Computed values

## zircon-type scandium vanadate
r2SCANh results
calculated band gap: 3.93 eV
observed: optical gap 3.49 eV (77 K, lowest band of the luminescence excitation spectrum)

## Zn3Ga2O6 [R3m, no. 160], (11-23) face
r²SCAN results
surface energy σ: 1.24 J m⁻²

## Cu2HgGeTeSe3 [Cm], (110) surface
r²SCAN results
surface energy σ: 0.36 J m⁻²

## BaTaSe3 [P63/mmc]
r2SCAN+rVV10 results
bulk elastic modulus: 53 GPa

## Th3Ni3Sn4 [I-43d, no. 220], (211) face, spin-restricted
r²SCAN results
surface energy σ: 1.26 J m⁻²

## K2Ta15O32 [P-1]
r²SCAN results
cell volume per atom: 12.8 A^3/atom

## Ni2MnTi3(PO4)6 [R3, no. 146]
r2SCAN+U results
cell volume per atom: 12.1 A^3/atom

## cobalt(II) pyrophosphate (Co2P2O7) [P2_1/c, no. 14]
r2SCAN+U results
elastic shear modulus: 56 GPa
Young modulus: 144 GPa

## AcAgOS [P4/nmm, no. 129]
r²SCAN results
magnetization M: 0.00 μ_B/atom

## InAl3N4 [Cm, no. 8]
r²SCAN results
a-axis lattice thermal conductivity at 300 K (r2SCAN, phonon BTE): 70.09 W/(m K)
b-axis κl at T = 300 K obtained by solving the BTE with the r²SCAN functional: 109.17 W/(m K)
lattice thermal conductivity κL in the c direction at 300 K from the phonon BTE with the r2SCAN functional: 77.32 W/(m K)
cutoff MFP giving half of the total lattice thermal conductivity at 300 K by the BTE with the r2SCAN meta-GGA: 329.3 nm
average lattice thermal conductivity κL at 300 K without isotope scattering (Boltzmann transport equation, r2SCAN): 85.71 W/(m K)
four-phonon contribution to the total scattering rate of heat-carrying phonons at 300 K (BTE, r2SCAN): 2.7 %

## CuTiVS4 [Pmma, no. 51]
r²SCAN results
1/α at 30.4 nm (TDDFT): 32.8 nm
1/α at 58.4 nm (TDDFT): 11.4 nm
30.4 nm reflectivity calculated with time-dependent DFT: 0.15 %
58.4 nm reflectivity calculated with time-dependent DFT: 17.7 %

## Aurivillius-phase Bi2W2O9 [Pbcn, no. 60]
r²SCAN results
elastic shear modulus: 52 GPa
Young modulus: 125 GPa